Computed values

Si3P3H in Pnma was studied in r2SCAN meta-GGA (remark: without LO-TO splitting), where its top zone-centre optical mode equals 2241 1/cm.
zincblende beryllia was studied in DD-r2SCANH, where its calculated band gap E_g equals 10.8 eV. Experiment gives BeO (wurtzite, P63mc) a band gap of 10.6 eV.
Within r2SCAN, of the electrons alone, at long wavelengths, Pb3SnGe4Te8 in #160 is found to have a Δn of 0.226 and a RI of 5.652.
Within r2SCAN+U, sodium cuprate(III) in #62 is found to have a bulk modulus B_0 of 71 GPa.
Within HSE06+D3, Sc2SiI2 in #166 is found to have a calculated E_g (direct) of 0.93 eV, a density of 4.67 g/cm3 and an energy above the lowest-energy combination of other phases of 26 meV per atom.
KAg3Sn4Ge3Si3As12 in #146 was studied in r2SCAN+rVV10, where its volume per atom equals 24 Å^3/atom.
ZnGe4P2 in #141 was studied in HSE06 hybrid DFT, where its calculated band gap E_g equals 0.1 eV.
Within r2SCAN+rVV10, LiMg3Pd3GeSb2 in #44 is found to have an E_form of -0.6 eV per atom.
LiCd2 in #180 was studied in r2SCAN meta-GGA, where its E_form equals -0.2 eV per atom.
Within Boltzmann equation in r2SCAN, rocksalt calcia (temperature: 300, grain: 20) is found to have an isotropic average of the lattice thermal conductivity tensor at room temperature (Boltzmann transport, r2SCAN meta-GGA) of 28.21 W/(m K), a lowest directional κ_L at room temperature (r2SCAN, phonon BTE) of 28.21 W/(m K), an anisotropy factor κ_lat(max)/κ_lat(min) at room temperature from the BTE with the r2SCAN meta-GGA of 1.00, a ⟨Γ/ω⟩ (phonon BTE, r2SCAN, 300 K) of 1.51 %, a wave-like tunneling fraction of the lattice thermal conductivity at room temperature from the Boltzmann transport equation with r2SCAN of 0.53 % and an isotropically averaged lattice contribution to the thermal conductivity for a crystallite size of 20 nm at room temperature (DFT, r2SCAN) of 10.2 W/(m K). Measurements on it find a thermal conductivity of 30 W/(m K) (300 K).
Within r2SCAN meta-GGA, TaV5Si2 in P-4m2 is found to have a bulk modulus B_0 of 203 GPa.
Within r2SCAN meta-GGA, V2CH in #141 is found to have a density of 5.63 g/cm3 and a total DOS at the Fermi energy of 0.565 per eV per atom.
Within r2SCAN meta-GGA, Sc3TaB6 in Amm2 is found to have a calculated band gap E_g of 0.0 eV.
Within GGA-PBEsol, the (110) surface plane of OsIr7Al8 in #221 is found to have a surface energy per unit area of 2.4 J/m2.
Within r2SCAN meta-GGA, MgTi2ZnAl4 in #47 is found to have a volume per atom of 16 Å^3/atom.
Within r2SCAN meta-GGA, Ca7Pb6La2Ge6Si3O34 in P-6 is found to have an optical dielectric constant calculated with r2SCAN of 3.56.
Within r2SCAN meta-GGA, MgPtSi in #62 is found to have a width of the energy window where the principal components of Re ε differ in sign of 0.00 eV, a metric chroma (C*) of 11, a lightness in CIE L*a*b* colour space of 81, an a* (redness/greenness) of 4, a colour coordinate b* of 11 and a plasma energy (minimum over polarisation directions) of 4.52 eV.
Within r2SCAN meta-GGA, Zn2AlPN4 in #82 is found to have a total magnetic moment per atom of 0.0 Bohr magnetons per atom.
Li5Ir4H in #194 was studied in r2SCAN+rVV10, where its charge-current spin polarization P_j (majority spin positive) equals 0.00 %, its root-mean-square Fermi speed ⟨v_F²⟩^(1/2) equals 6.95 10⁵ m/s, its minimum plasma energy ħω_p over all directions equals 0.24 eV, its ρλ figure of merit equals 9.0 10⁻¹⁶ Ω m², its best-axis resistivity scaling figure of merit ρ_0 × λ equals 6.0 10⁻¹⁶ Ω m² and its maximum plasma frequency over all directions equals 8.46 eV.
Cs3BaBiZrTe3 in #14 was studied in r2SCAN meta-GGA, where its E_form equals -1.2 eV per atom.
VF2 in Pa-3 was studied in r2SCAN meta-GGA, where its total magnetic moment per atom equals 0.0 Bohr magnetons per atom.
The (111) surface plane of Cr3ReB8 in #6 (ISPIN = 1) was studied in r2SCAN meta-GGA, where its surface energy per unit area equals 2.3 J/m2.
Within HSE06 with spin-orbit coupling where it matters, averaged at 300 K, over all directions, Cd4OS3 in #31 is found to have a direction-averaged hole mass from HSE06 of 1.15 m0.
Ba2InAsO6 in Fm-3m was studied in r2SCAN meta-GGA, where its modulus of rigidity equals 96 GPa and its elastic modulus equals 239 GPa.
Within r2SCAN+rVV10, molybdenum diselenide in #187 is found to have an E_form of -0.7 eV per atom. In experiments on MoSe2 (P63/mmc), the formation enthalpy is -234.4 kJ/mol (298 K, fluorine combustion calorimetry).
Ti3Al2O in P4132 was studied in anisotropic Eliashberg theory in r2SCAN, where its anisotropic Eliashberg T_c (r2SCAN, with any spin-orbit correction) equals 0.1 K.
cesium orthovanadate in #59 was studied in r2SCAN meta-GGA, where its density equals 4.59 g/cm3, its energy above the lowest-energy combination of other phases equals 8 meV per atom and its E_coh equals 4.61 eV per atom.
Within r2SCAN+rVV10, AcSb2 in #12 is found to have an E_form of -1.0 eV per atom.
The (201) surface of PdF2-type NiF2 in Pa-3 was studied in r2SCAN meta-GGA, where its surface energy per unit area equals 1.0 J/m2.
Mg3SeS2 in Cc was studied in r2SCAN meta-GGA, where its max. principal κ_L (300 K, BTE, r2SCAN) equals 14.74 W/(m K).
Within r2SCAN meta-GGA, AlNbO3 in #12 is found to have a r²SCAN fraction of the positive part of CTE(300 K) compensated by modes with γ_i < 0 of 4 % and an α_V/3 at room temperature (r2SCAN, full QHA) of 3.6 10⁻⁶/K.
Within r2SCAN meta-GGA, Ca6Sn2NH in #225 (temperature: 600, carriers: holes, doping: 19) is found to have an AMSET hole mobility along the second-best axis at 600 K of 34 cm²/Vs, a relative contribution of polar optical phonons to hole scattering in the pure crystal at 600 K of 95 %, an inverse hole lifetime due to polar phonons in the impurity-free crystal at 600 K of 103.8 per ps, a hole drift mobility μ computed using AMSET at a carrier density of 10¹⁹ cm⁻³ and 600 K of 30 cm²/Vs, an AMSET-predicted p-type electrical conductivity at a carrier density of 10¹⁹ cm⁻³ and T = 600 K of 48 S/cm and a maximum p-type power factor along the best axis at 600 K from AMSET of 22.1 μW/(cm K²).